Simulation summary

| Crystal | Space group | System | expt. | Method | Remark | Result |
|---|---|---|---|---|---|---|
| W<sub>3</sub>MoSe<sub>6</sub>Te<sub>2</sub> | Pmm2, no. 25 | phosphorus at the selenium position (PSe) (site 3 of 3), site fraction 1/12 | - | B3LYP | doubtful | theoretical widest gap near the Fermi level 0.806 eV; net spin moment of the cell 0.000 μB; largest spin moment on one atom 0.000 μB |
| ordered Sc<sub>0.5</sub>Ga<sub>0.5</sub>N | Pmc2<sub>1</sub>, no. 26 | (010)-oriented surface, 5.9 Å thick | - | PBEsol | - | ionization potential 3.8 eV |
| zinc-blende ZnS | - | (110)-oriented surface, 3.8 Å thick | ionisation energy 7.5 eV ((110) face, photoemission) | HSE06@PBE | - | ionization potential 7.0 eV |
| ZrTiSi4 | F222 | - | - | r2SCAN | doubtful: it includes the strain energy of another functional's geometry | energy of formation -0.5 eV per atom |
| CdCl<sub>2</sub> (cadmium chloride) | R-3m, no. 166 | 2D slab, 1-layer-thick film | - | r2SCAN | doubtful: it includes the strain energy of another functional's geometry | energy of formation -1.3 eV per atom |
| Ge7C | P3m1 | - | - | SCAN | doubtful | density of states within about 0.4 eV of the Fermi level 0.110 states/eV per atom |
| B2 CoTi | Pm-3m, no. 221 | (110)-oriented surface, 12.7 Å thick | - | vdW-DF2 | - | density of states within about 0.2 eV of the Fermi level 0.864 states/eV per atom; spin polarisation near the Fermi level 32.82 %; largest spin moment on one atom 0.839 μB |
| Mg6SiGe2 | Immm | (100) surface, 6.8 Å film | - | PBE | - | mean distance to the nearest neighbour 2.734 Å; distance between the film's outermost nuclei 4.833 Å; shortest distance between two atoms 2.690 Å |
| RuCoGeSi | P21 | (100) surface, 13.9 Å film | - | SevenNet-l3i5 (machine-learned potential) | - | surface energy 1.4 J/m² |
| MgZnSn<sub>2</sub>O<sub>6</sub> | R3, no. 146 | neutral vacant zinc site (VZn), 40 atoms/cell | - | PBEsol | - | net spin moment of the cell 2 μB; largest spin moment on one atom 0.207 μB |
| ordered MgS<sub>0.5</sub>Se<sub>0.5</sub> | R3m, no. 160 | (11-20)-oriented surface, 18.2 Å thick | - | r2SCAN | - | ionization potential 6.5 eV |
| Hf<sub>3</sub>S<sub>5</sub>Se | P3m1, no. 156 | tantalum at the hafnium position (TaHf) (site 3 of 3), site fraction 1/12 | - | r2SCAN+D3(BJ) | - | lattice constant a 3.617 Å; lattice constant c 17.78 Å; mean distance from the doped site to its 6 nearest neighbours 2.544 Å; change in volume per atom -1.207 % |
| ZnGaPS | R3m | neutral P-on-S antisite, 28-atom cell | - | LDA | - | theoretical widest gap near the Fermi level 1.737 eV; theoretical gap between filled and empty levels 0.000 eV |
| ZnCd3S4 | P-43m | - | - | revPBE+D3 | - | theoretical widest gap near the Fermi level 1.338 eV; theoretical gap between filled and empty levels 1.338 eV |
| Ni<sub>3</sub>Ga<sub>2</sub>Sb<sub>2</sub> | C2/m, no. 12 | (001)-oriented surface, 15.4 Å thick | - | LDA | doubtful: it includes the strain energy of another functional's geometry | surface energy 0.8 J/m² |
| ordered Ba<sub>0.2</sub>Sr<sub>0.8</sub>O | Immm, no. 71 | neutral vacant oxygen site (VO) (site 3 of 3), 30 atoms/cell | - | HSEsol | - | theoretical widest gap near the Fermi level 2.934 eV; theoretical gap between filled and empty levels 0.435 eV; net spin moment of the cell 0.014 μB; largest spin moment on one atom 0.000 μB |